DFT results

crystal & space group & system & measured & theory & volume [Å³ per atom] \\
\hline
LaAgSTe & P21/c & -0.8% biaxial strain in the (010) plane & - & PBE & 25.4 \\
tetragonal Sc₅N₄P & I4/m & biaxial ε∥ = +1.5%, (001) plane & - & PBE & 13.3 \\
SbVBi2I2 & P-6m2 & - & - & PBE+D3(BJ) & 28.5 \\
CuGaTi2O6 & R3 & - & - & PBE & 10.5 \\
MgAl2SnO6 & R32 & at 8 GPa & - & PBEsol & 9.2 \\
Si3C & P3m1 & +1.6% biaxial strain in the (0001) plane & - & GFN1-xTB (tight binding) & 16.8 \\
Nb4CN3 & Pm-3m & - & - & SCAN & 11.1 \\
ScGe2TaO6 & Fm-3m & at 4 GPa & - & PW91 & 12.7 \\
cubic ordered Ba₀.₅Ca₀.₅TiO₃ & Fm-3m & - & - & PBE & 12.4 \\
hexagonal yttrium silver oxide YAgO₂ & P6₃/mmc & biaxial ε∥ = +1.2%, (0001) plane & - & PET-OMAD-S+D3(BJ) (machine-learned potential) & 16.1 \\
orthorhombic zinc germanium nitride & - & biaxial ε∥ = +3%, (001) plane & unstrained ZnGeN2 (Pna21): volume = 11.40 Å³/atom (diffraction) & PBEsol & 11.9 \\
α-aluminum oxide & R-3c & at a pressure of 15 GPa & Al2O3 (R-3c) at ambient pressure: volume = 8.47 Å³/atom (diffraction) & PET-MAD-S 1.6 (machine-learned potential) & 8.1 \\
rhombohedral titanium aluminum carbide Ti₅Al₂C₃ & R-3m & - & - & PBEsol & 12.9 \\
PbFCl-type CaFCl & - & - & volume = 17.23 Å³/atom (diffraction) & PET-OMat-S (machine-learned potential) & 17.7 \\
ZrWO2 & P-6 & - & - & PBE & 12.1 \\
Zn4S2SeTe & P3m1 & P3m1 order with 30% unlike pairs & - & Stillinger-Weber (force field) & 23.0 \\